DFT results

We ran r2SCAN+rVV10 on AlSm4Se2 (Cmcm) and found that its volume is 28 Å3/atom. When the (01-15) CdPb3Se4 surface (R-3m) is calculated with r2SCAN+rVV10, the surface energy γ is 0.5 J/m². We ran r2SCAN meta-GGA on the (100) antiperovskite InTi3C surface and found that its surface energy γ is 2.0 J/m². When AlCu2Nd (P6_3/mmc) is calculated with r2SCAN meta-GGA, the formation energy from the elements is -0.3 eV atom⁻¹. When FeBa3SbO7 (Cmcm) is calculated with r2SCAN+U, the density ρ is 6.55 g/cc and the formation energy with respect to competing phases is -32 meV per atom. When SnGaCuS4 (I-4) is calculated with HSE06 hybrid DFT, the calculated minimum direct energy gap is 2.09 eV. We ran r2SCAN meta-GGA on K3Li3P2 (R-3m) and found that its density ρ is 1.56 g/cc, its formation energy with respect to competing phases is 33 meV per atom and its cohesive energy is 2.31 eV atom⁻¹. We ran r2SCAN meta-GGA on Al2Ge2O7 (C2/c) and found that its density ρ is 4.10 g/cc, its formation energy with respect to competing phases is 28 meV per atom and its cohesive energy is 5.64 eV atom⁻¹. We ran r2SCAN meta-GGA on Al3FeSc4 (P4/mmm) and found that its density ρ is 3.54 g/cc, its formation energy with respect to competing phases is 35 meV per atom, its cohesive energy is 4.31 eV atom⁻¹ and its density of states at the Fermi energy is 0.55 per eV per atom. When ordered Mg0.25Zn0.75Se (I-42m) is calculated with HSE06 hybrid DFT, the volume is 24 Å3/atom. In the lab, ZnK2Te2 (Ibam) shows a band gap of 3.0 eV (powder, optical). When ZnK2Te2 (P-4m2) is calculated with G0W0 with the Wannier-Mott model (from r2SCAN) (remark: with the binding by the Wannier-Mott model), the calculated G0W0+BSE optical gap is 2.01 eV and the lowest direct exciton energy (G0W0+BSE) is 2.01 eV. When the (111) surface of GeSi7 (P-43m) is calculated with r2SCAN meta-GGA (remark: may be polar), the surface energy γ is 1.6 J/m². When MnSnO4 (Cmmm) is calculated with r2SCAN+U, the rigidity modulus is 110 GPa and the Young's modulus E is 283 GPa. When MnCaSe2 (P3m1) is calculated with HSE06 hybrid DFT, the calculated minimum direct energy gap is 2.90 eV and the calculated Eg (with SOC) is 2.83 eV. When the (103) ordered CoGa0.5Al0.5 surface (P4/mmm) is calculated with r2SCAN meta-GGA, the surface energy γ is 2.2 J/m². When the (101) surface of AgPtO2 (P2/m) is calculated with r2SCAN meta-GGA, the surface energy γ is 1.2 J/m².